Simulation summary

chalcopyrite CuInSe<sub>2</sub>, biaxially strained by +1% in the (001) plane
functional: PBE
V/N: 25.6 Å3/atom
measured: unstrained CuInSe2 (I-42d): volume 24.26 Å³/atom (diffraction)

TaNbCo<sub>4</sub> (F-43m), (001)-layered antiferromagnetic order
functional: PBEsol
V/N: 12.2 Å3/atom

HgSiNP (P3m1), ε_[11-20] = +1.5%, uniaxial
functional: PBE
V/N: 17.9 Å3/atom

Li4TiO4 (Cmcm)
functional: rigid-ion Morse (force field)
V/N: 10.1 Å3/atom

TiBiSc2O6 (titanium bismuth scandium oxide) (R3, no. 146)
functional: PBE
V/N: 12.8 Å3/atom

SnO (Pmn2<sub>1</sub>)
functional: rVV10
V/N: 19.7 Å3/atom
measured: SnO (P4/nmm): volume 17.48 Å³/atom (diffraction)

ZrSn<sub>4</sub>S<sub>8</sub>Se<sub>2</sub> (P3m1), biaxially strained by +1% in the (0001) plane
functional: PBE+D3(BJ)
V/N: 23.3 Å3/atom

Ta<sub>5</sub>TiC<sub>6</sub> (C2/m), biaxially strained by -3% in the (001) plane
functional: PBEsol
V/N: 10.4 Å3/atom

TiWRuAg (P4mm)
functional: PET-OMat-S (machine-learned potential)
V/N: 16.3 Å3/atom

rock-salt BaO (Fm-3m), under 1 GPa pressure
functional: revTPSS
V/N: 21.5 Å3/atom

TaCoAl<sub>4</sub> (R-3m)
functional: PET-OMat-S (machine-learned potential)
V/N: 17.0 Å3/atom

GeSi<sub>3</sub>C<sub>4</sub> (P3m1), ε_[0001] = +1.5%, uniaxial
functional: GFN1-xTB (tight binding)
V/N: 11.7 Å3/atom

InB<sub>7</sub>N<sub>8</sub> (Amm2), under 4 GPa pressure
functional: GFN1-xTB (tight binding)
V/N: 9.3 Å3/atom

Pb<sub>4</sub>SSe<sub>3</sub> (Pmmm)
functional: PBEsol
V/N: 27.7 Å3/atom

Sc<sub>4</sub>AlN<sub>5</sub> (I4/mmm)
functional: SevenNet-l3i5 (machine-learned potential)
V/N: 11.0 Å3/atom

6H-SiC (P63mc), +4.5% biaxial strain in the (0001) plane
functional: PET-OMAD-S+D3(BJ) (machine-learned potential)
V/N: 11.0 Å3/atom
measured: unstrained SiC (6-layer polytype, P63mc): volume 10.36 Å³/atom (diffraction)

SnPbO3 (Amm2)
functional: PBEsol
V/N: 13.8 Å3/atom
measured: SnPbO3 (Fd-3m): volume 15.39 Å³/atom (diffraction)

Al<sub>4</sub>P<sub>2</sub>AsSb (Pmm2), ε_[010] = -2%, uniaxial
functional: PBE+D3
V/N: 23.0 Å3/atom

hexagonal Ni<sub>2</sub>Si, under 10 GPa pressure
functional: vdW-DF-cx
V/N: 10.3 Å3/atom
measured: Ni2Si (P63/mmc) at ambient pressure: volume 10.51 Å³/atom (diffraction)

TaVO<sub>5</sub> (Pm)
functional: PBEsol
V/N: 12.4 Å3/atom
measured: TaVO5 (Pnma): volume 16.19 Å³/atom (diffraction)

In<sub>3</sub>AlSb<sub>4</sub> (R3m)
functional: PBE
V/N: 34.7 Å3/atom

Al2BiPO8 (P222)
functional: PBE+D3(BJ)
V/N: 15.5 Å3/atom

alpha-Ti (P6<sub>3</sub>/mmc)
functional: GFN1-xTB (tight binding)
V/N: 18.3 Å3/atom
measured: volume 17.66 Å³/atom (diffraction)

CdInAlO<sub>4</sub> (R3m), under 10 GPa pressure
functional: PET-MAD-S 1.6 (machine-learned potential)
V/N: 11.6 Å3/atom

PtSi (P2<sub>1</sub>3)
functional: SevenNet-0 (machine-learned potential)
V/N: 15.1 Å3/atom
measured: PtSi (Pnma): volume 14.79 Å³/atom (diffraction)

Sc<sub>4</sub>InB<sub>2</sub>N<sub>7</sub> (Cm)
functional: SevenNet-0 (machine-learned potential)
V/N: 12.1 Å3/atom

Si2VMo2N5 (R3m), -0.75% uniaxial strain along [0001]
functional: PBEsol
V/N: 8.7 Å3/atom

Ag2TaNbO6 (R-3)
functional: SevenNet-l3i5 (machine-learned potential)
V/N: 12.6 Å3/atom

W<sub>3</sub>VS<sub>5</sub>Se<sub>3</sub> (P3m1)
functional: rev-vdW-DF2
V/N: 18.7 Å3/atom

ScInGa2O6 (Cm), +1% biaxial strain in the (001) plane
functional: SevenNet-0+D3(BJ) (machine-learned potential)
V/N: 12.3 Å3/atom

Nb4WC2N3 (P-6m2)
functional: PBE
V/N: 11.0 Å3/atom

TiO<sub>2</sub> (P3<sub>1</sub>21)
functional: GFN1-xTB (tight binding)
V/N: 17.0 Å3/atom
measured: TiO2 (P42/mnm): volume 10.41 Å³/atom (diffraction)